First-principles data

Q: What does GGA-PBE give for hexagonal TaCo6Ge6 (space group P6/mmm) (-2% uniaxial strain along [1-100])?
A: The lattice parameter along the a axis is 4.953 Å, the lattice parameter c is 7.781 Å, the calculated density is 9.624 g cm⁻³, the mean nearest-neighbour (NN) spacing is 2.450 Å, the minimum first-shell coordination distance d_min of Ta is 2.606 Å and the longest Ta bond length in the first coordination shell is 3.183 Å.

Q: What does GGA-PBEsol give for monoclinic SnGe2SiO8 (space group P2/m) (+0.5% biaxial strain in the (001) plane)?
A: The lattice parameter along the a axis is 4.446 Å, the lattice constant b is 2.938 Å, the lattice parameter c is 8.937 Å, the calculated density is 5.975 g cm⁻³, the mean nearest-neighbour (NN) spacing is 1.869 Å and the minimum first-shell coordination distance d_min of Si is 1.782 Å.

Task: estimate the GGA-PBEsol result for orthorhombic In2GaPAs2 (space group Imm2).
Answer: lattice parameter along the a axis 4.134 Å, lattice constant b 4.152 Å, lattice parameter c 17.72 Å, calculated density 5.244 g cm⁻³ and mean nearest-neighbour (NN) spacing 2.514 Å

When VS2 (P-3m1) is measured, a = 3.29, c = 5.66 Å (octahedral, metal-rich sample).
Task: estimate the PBE+D3(BJ) result for trigonal vanadium(IV) sulfide (space group P-3m1).
Answer: lattice parameter along the a axis 3.138 Å, lattice parameter c 5.611 Å, calculated density 3.992 g cm⁻³, mean nearest-neighbour (NN) spacing 2.332 Å, minimum first-shell coordination distance d_min of V 2.332 Å and longest V bond length in the first coordination shell 2.332 Å

Q: What does GGA-PBEsol give for orthorhombic TaNbO4 (space group Cmmm)?
A: The lattice parameter along the a axis is 6.972 Å, the lattice constant b is 6.979 Å, the lattice parameter c is 2.880 Å, the calculated density is 8.008 g cm⁻³ and the mean nearest-neighbour (NN) spacing is 2.013 Å.

Q: What does GGA-PBEsol give for hexagonal TaVN2 (space group P-6)?
A: The lattice parameter along the a axis is 5.035 Å, the lattice parameter c is 5.628 Å, the calculated density is 10.48 g cm⁻³, the mean nearest-neighbour (NN) spacing is 1.973 Å, the minimum first-shell coordination distance d_min of V is 1.902 Å and the longest V bond length in the first coordination shell is 2.086 Å.

Task: estimate the GGA-PBEsol result for rhombohedral InAlN2 (space group R3m) (at 8 GPa).
Answer: lattice parameter along the a axis 3.248 Å, lattice parameter c 16.20 Å, calculated density 5.715 g cm⁻³, mean nearest-neighbour (NN) spacing 1.925 Å and mean distance between the nitrogen site and the 4 closest atoms 2.006 Å

As measured, unstrained Tl2CdGeTe4 (I-42m) has a = 8.383 Å.
Task: estimate the GGA-PBEsol result for tetragonal Tl2CdGeTe4 (space group I-42m) (-2% uniaxial strain along [001]).
Answer: lattice parameter along the a axis 8.372 Å, lattice parameter c 6.836 Å, calculated density 7.653 g cm⁻³, mean nearest-neighbour (NN) spacing 2.850 Å, minimum first-shell coordination distance d_min of Ge 2.629 Å and longest Ge bond length in the first coordination shell 2.629 Å

Q: What does GGA-PBEsol give for orthorhombic SnSi3C2Ge2 (space group Pmm2) (-1.5% uniaxial strain along [010])?
A: The lattice parameter along the a axis is 3.193 Å, the lattice constant b is 3.725 Å, the lattice parameter c is 10.87 Å, the calculated density is 4.779 g cm⁻³, the mean nearest-neighbour (NN) spacing is 2.065 Å and the minimum first-shell coordination distance d_min of Ge is 2.349 Å.

Q: What does GGA-PBEsol give for Zn6WTeN8 (space group Pm) (+2.4% uniaxial strain along [001])?
A: The lattice parameter along the a axis is 5.313 Å, the lattice constant b is 6.470 Å, the lattice parameter c is 5.785 Å, the calculated density is 6.812 g cm⁻³, the mean nearest-neighbour (NN) spacing is 1.961 Å and the minimum first-shell coordination distance d_min of N is 1.870 Å.

Q: What does GGA-PBEsol give for tetragonal Co2Ni3Si10 (space group I4/mmm) (at 6 GPa)?
A: The lattice parameter along the a axis is 3.734 Å, the lattice parameter c is 26.46 Å, the calculated density is 5.174 g cm⁻³, the mean nearest-neighbour (NN) spacing is 2.276 Å, the minimum first-shell coordination distance d_min of Ni is 2.281 Å and the longest Ni bond length in the first coordination shell is 2.316 Å.

Task: estimate the GGA-PBE result for monoclinic NbWMo2 (space group P2/m) (+1% biaxial strain in the (001) plane).
Answer: lattice parameter along the a axis 2.799 Å, lattice constant b 4.553 Å, lattice parameter c 5.278 Å, calculated density 11.75 g cm⁻³, mean nearest-neighbour (NN) spacing 2.751 Å and minimum first-shell coordination distance d_min of Nb 2.760 Å

Measurements on Al5C3N (P63mc) find a = 3.285, c = 21.65 Å (E9_4) and a density of 3.039 g/cm³ (X-ray density, X-ray diffraction).
Task: estimate the GGA-PBEsol result for Al5C3N (space group P63mc).
Answer: lattice parameter along the a axis 3.292 Å, lattice parameter c 21.71 Å, calculated density 3.014 g cm⁻³ and mean nearest-neighbour (NN) spacing 1.927 Å

Q: What does GGA-PBE give for InGaPAs (space group R3m)?
A: The lattice parameter along the a axis is 4.141 Å, the lattice parameter c is 20.28 Å, the calculated density is 4.805 g cm⁻³, the mean nearest-neighbour (NN) spacing is 2.460 Å, the minimum first-shell coordination distance d_min of In is 2.555 Å and the longest In bond length in the first coordination shell is 2.672 Å.

Q: What does GGA-PBE give for a sheet of TiCl3 (remark: doubtful)?
A: The lattice parameter along the a axis is 6.078 Å.

Task: estimate the r²SCAN result for monoclinic Nb2W2As3P5 (space group Cm) (-2% uniaxial strain along [010]).
Answer: lattice parameter along the a axis 8.892 Å, lattice constant b 3.213 Å, lattice parameter c 13.54 Å, calculated density 8.057 g cm⁻³, mean nearest-neighbour (NN) spacing 2.473 Å and minimum first-shell coordination distance d_min of W 2.483 Å

Experiment gives unstrained WSe2 (2H hexagonal, P63/mmc) a = 3.282, c = 12.96 Å (quoted from earlier work). Experiment gives unstrained WSe2 (P63/mmc) a density of 9.32 g/cm³.
Task: estimate the PBE+D3(BJ) result for 2H-tungsten(IV) selenide (-1.6% uniaxial strain along [1-100]).
Answer: lattice parameter along the a axis 3.241 Å, lattice parameter c 12.80 Å, calculated density 9.656 g cm⁻³, mean nearest-neighbour (NN) spacing 2.522 Å, minimum first-shell coordination distance d_min of W 2.522 Å and longest W bond length in the first coordination shell 2.534 Å

Q: What does GGA-PBE give for rhombohedral LuYAl2O6 (space group R32)?
A: The lattice parameter along the a axis is 5.279 Å, the lattice parameter c is 12.68 Å, the calculated density is 6.734 g cm⁻³ and the mean nearest-neighbour (NN) spacing is 1.964 Å.

Q: What does GGA-PBE give for tetragonal RbPbBr2I (space group P4/mmm)?
A: The lattice parameter along the a axis is 5.962 Å, the lattice parameter c is 6.434 Å, the calculated density is 4.207 g cm⁻³ and the mean nearest-neighbour (NN) spacing is 3.275 Å.

Task: estimate the r²SCAN result for rhombohedral Ca6MgTl (space group R-3m) (+3% biaxial strain in the (0001) plane).
Answer: lattice parameter along the a axis 5.976 Å, lattice parameter c 28.25 Å, calculated density 2.675 g cm⁻³, mean nearest-neighbour (NN) spacing 3.490 Å, minimum first-shell coordination distance d_min of Tl 3.368 Å and longest Tl bond length in the first coordination shell 3.625 Å

Q: What does GGA-PBEsol give for TaMnB4 (space group P63mc) (spins alternating (0001) planes)?
A: The lattice parameter along the a axis is 2.990 Å, the lattice parameter c is 13.40 Å, the calculated density is 8.931 g cm⁻³ and the mean nearest-neighbour (NN) spacing is 1.906 Å.

Task: estimate the r²SCAN result for CuPt-ordered In2PAs (+3% biaxial strain in the (10-10) plane).
Answer: lattice parameter along the a axis 4.213 Å, lattice parameter c 21.44 Å, calculated density 4.950 g cm⁻³, mean nearest-neighbour (NN) spacing 2.607 Å, minimum first-shell coordination distance d_min of As 2.634 Å and longest As bond length in the first coordination shell 2.698 Å

Task: estimate the GGA-PBE result for tetragonal Ba2NbSnO6 (space group P4/mmm).
Answer: lattice parameter along the a axis 4.193 Å, lattice parameter c 8.445 Å, calculated density 6.513 g cm⁻³, mean nearest-neighbour (NN) spacing 2.231 Å, minimum first-shell coordination distance d_min of Nb 1.964 Å and longest Nb bond length in the first coordination shell 2.096 Å

Q: What does rev-vdW-DF2 give for rhombohedral Zn3GeO4 (space group R3m) (-0.5% biaxial strain in the (0001) plane)?
A: The lattice parameter along the a axis is 3.352 Å, the lattice parameter c is 30.82 Å, the calculated density is 5.527 g cm⁻³, the mean nearest-neighbour (NN) spacing is 1.991 Å, the minimum first-shell coordination distance d_min of O is 1.963 Å and the longest O bond length in the first coordination shell is 2.035 Å.

Q: What does GGA-PBEsol give for Sr2TiRuO6 (space group I4/m) (-1.5% uniaxial strain along [001])?
A: The lattice parameter along the a axis is 5.529 Å, the lattice parameter c is 7.703 Å, the calculated density is 5.926 g cm⁻³, the mean nearest-neighbour (NN) spacing is 2.082 Å, the minimum first-shell coordination distance d_min of O is 1.913 Å and the longest O bond length in the first coordination shell is 1.965 Å.

Q: What does r²SCAN give for hexagonal HgZnS2 (space group P6_3mc)?
A: The lattice parameter along the a axis is 3.968 Å, the lattice parameter c is 13.26 Å, the calculated density is 6.062 g cm⁻³, the mean nearest-neighbour (NN) spacing is 2.388 Å, the minimum first-shell coordination distance d_min of Zn is 2.319 Å and the longest Zn bond length in the first coordination shell is 2.397 Å.

Task: estimate the GGA-PBEsol result for tetragonal Zr2GeSiS2 (space group P-4m2) (-1.6% biaxial strain in the (001) plane).
Answer: lattice parameter along the a axis 3.503 Å, lattice parameter c 8.070 Å, calculated density 5.823 g cm⁻³, mean nearest-neighbour (NN) spacing 2.577 Å, minimum first-shell coordination distance d_min of Ge 2.477 Å and longest Ge bond length in the first coordination shell 2.810 Å

Experiment gives unstrained SrRuO3 (orthorhombic perovskite, Pnma) a density of 6518 kg/m³.
Task: estimate the GGA-PBEsol result for SrRuO3 (space group I4/mcm) (+1.6% biaxial strain in the (001) plane).
Answer: lattice parameter along the a axis 5.570 Å, lattice parameter c 7.803 Å, calculated density 6.493 g cm⁻³, mean nearest-neighbour (NN) spacing 2.088 Å, minimum first-shell coordination distance d_min of Sr 2.539 Å and longest Sr bond length in the first coordination shell 3.026 Å

Q: What does GGA-PBEsol give for hexagonal Ge3Si3N8 (space group P-6) (-1% biaxial strain in the (0001) plane)?
A: The lattice parameter along the a axis is 7.755 Å, the lattice parameter c is 3.007 Å, the calculated density is 4.391 g cm⁻³, the mean nearest-neighbour (NN) spacing is 1.757 Å, the minimum first-shell coordination distance d_min of Ge is 1.817 Å and the longest Ge bond length in the first coordination shell is 1.844 Å.

Q: What does GGA-PBEsol give for TaW4 (space group C2/m) (-2.4% biaxial strain in the (001) plane)?
A: The lattice parameter along the a axis is 12.77 Å, the lattice constant b is 4.378 Å, the lattice parameter c is 2.819 Å, the calculated density is 19.49 g cm⁻³, the mean nearest-neighbour (NN) spacing is 2.671 Å and the minimum first-shell coordination distance d_min of Ta is 2.701 Å.

Measurements on unstrained Nd2O2Se (P-3m1) find a = 3.975, c = 6.985 Å (diffraction).
Task: estimate the GGA-PBE result for trigonal neodymium oxyselenide (space group P-3m1) (+1% biaxial strain in the (0001) plane).
Answer: lattice parameter along the a axis 4.033 Å, lattice parameter c 6.946 Å, calculated density 6.780 g cm⁻³, mean nearest-neighbour (NN) spacing 2.465 Å, minimum first-shell coordination distance d_min of O 2.311 Å and longest O bond length in the first coordination shell 2.403 Å

In experiments on CdSnO3 (Pnma), a = 5.577, b = 7.874, c = 5.458 Å (single crystal, 300 K, on the paper's own axes). In experiments on unstrained CdSnO3 (perovskite type, Pnma), the density is 7.615 g/cm³ (X-ray cell volume).
Task: estimate the r²SCAN result for perovskite cadmium metastannate (+0.75% uniaxial strain along [010]).
Answer: lattice parameter along the a axis 5.604 Å, lattice constant b 7.981 Å, lattice parameter c 5.480 Å, calculated density 7.565 g cm⁻³, mean nearest-neighbour (NN) spacing 2.107 Å and minimum first-shell coordination distance d_min of Cd 2.262 Å